Simulation summary

## zinc-blende GaN in F-43m
DFT-PBEsol results
lattice constant a: 4.498 Å
density: 6.111 g/cm³
mean distance to the nearest neighbour: 1.948 Å
shortest distance from Ga to its first shell of neighbours: 1.948 Å
longest distance from Ga to its first shell of neighbours: 1.948 Å
measured: a = 4.52 Å (3C, 298 K), density 6.095 g/cm³ (zincblende)

## zinc-blende GaP, -2% equibiaxial strain in (110)
PET-OMAD-S (machine-learned potential) results
volume: 19.6 Å³ per atom
measured: unstrained GaP (F-43m): volume 20.24 Å³/atom (diffraction)